DFT results

Compound; Space group; System; Method; Remark; Calculated minimum direct energy gap [eV]; measured
Be1 Se2 Te1 Zn2; P3m1; -; LC-ωPBE; -; 7.007; -
CaLi2S2; P-3m1; -; HSE06+D3(BJ); -; 5.224; -
Ag2ZnGeTe4; I-42m; -; HSE06; doubtful; 0.374; -
Ca2InSbO6; C2/m; -; HSE06; -; 4.065; Ca2InSbO6 (P21/c): band gap 4.5 eV (powder, diffuse reflectance)
Ba4Y3LuO10; Cm; -3% biaxial strain in the (010) plane; HSE06; -; 3.966; -
Sr2AuO2Cl; R-3m; -; LDA; -; 2.555; -
In2AlGaB2N6; P1; at 3 GPa; HSE06; -; 3.245; -
Ag1 Br8 Cu1 Ga2; C2; at 1.5 GPa; LDA; -; 1.557; -
Na5CuSbAs; R3m; -; ωB97X; -; 5.170; -
aluminum nitride; P4₂/mnm; -; SCAN; -; 4.545; AlN (F-43m): smallest direct gap 5.93 eV (film, spectroscopic ellipsometry)
alpha-tin selenide; -; +1.6% uniaxial strain along [100], other dimensions held; PBEsol0; -; 1.974; unstrained SnSe (Pnma): smallest direct gap 1.3 eV (bulk)
Bi3 Br4 S4 Sb1; P1; -; HSE06+D3(BJ); -; 2.349; -
F4 Fr2 H2 In1 K1; I4/mmm; -; PBEsol; -; 4.948; -
Al2 Ga1 Sb3; R3; -; DD-RSH-CAM; -; 1.093; -
KCdClBr2; P21/m; -; HSE06; -; 4.361; -
Hf1 K2 O6 W1; Fm-3m; -; r2SCAN50; -; 6.624; -
rock-salt cadmium sulfide; Fm-3m; +3% biaxial strain in the (111) plane; HSE06; -; 2.219; unstrained CdS (hexagonal, P63mc): band gap 2.42 eV
In1 La1 Te2; R3m; +2% uniaxial strain along [11-20]; LDA; -; 1.107; -
Mg1 Pb2 Te4 Zn1; R3m; on the lattice of MgHg2ZnTe4; HSE06; -; 1.434; -
Ca1 Ga2 N4 Si1; I-42m; at 12 GPa; HSE03; -; 3.420; -
Ca3SnSe4; P4/mmm; -1.6% biaxial strain in the (001) plane; HSEsol; -; 0.438; -
B1 C1 Na1; P6₃/mmc; +1.5% biaxial strain in the (0001) plane; r2SCAN+D3(BJ)-ATM; -; 1.630; -
Li1 N1 Se1 Th1; R-3m; -; optPBE-vdW; -; 1.952; -
Sr2ZnO2Cl2; C2/m; -; HSE06; -; 5.635; -
ZB indium phosphide; -; +0.8% uniaxial strain along [110]; OFR2; -; 0.704; unstrained InP (sphalerite, F-43m): band gap 1.35 eV (at Γ)
La1 Nb1 O8 Zr2; I-4; -; HSE06; -; 5.299; -
lutetium oxide; Pnma; -; PBEsol; -; 2.659; Lu2O3 (cubic, Ia-3): band gap 5.8 eV
Cd1 Mg2 O4 Zn1; P-4m2; -; sX-LDA; -; 2.781; -
Be1 Cd5 Se2 Te4; P3m1; -; HSE06; -; 1.108; -
ordered Hf₀.₇₅Zr₀.₂₅Se₂; C2/m; -; HSEsol; -; 0.565; -
Li7 O6 Ta1; R3; -2.25% biaxial strain in the (11-20) plane; SCAN+rVV10; -; 5.186; -
Cu6 S4 Se4 Sn1 W1; Imm2; +1.6% biaxial strain in the (010) plane; DD-RSH-CAM; -; 1.799; -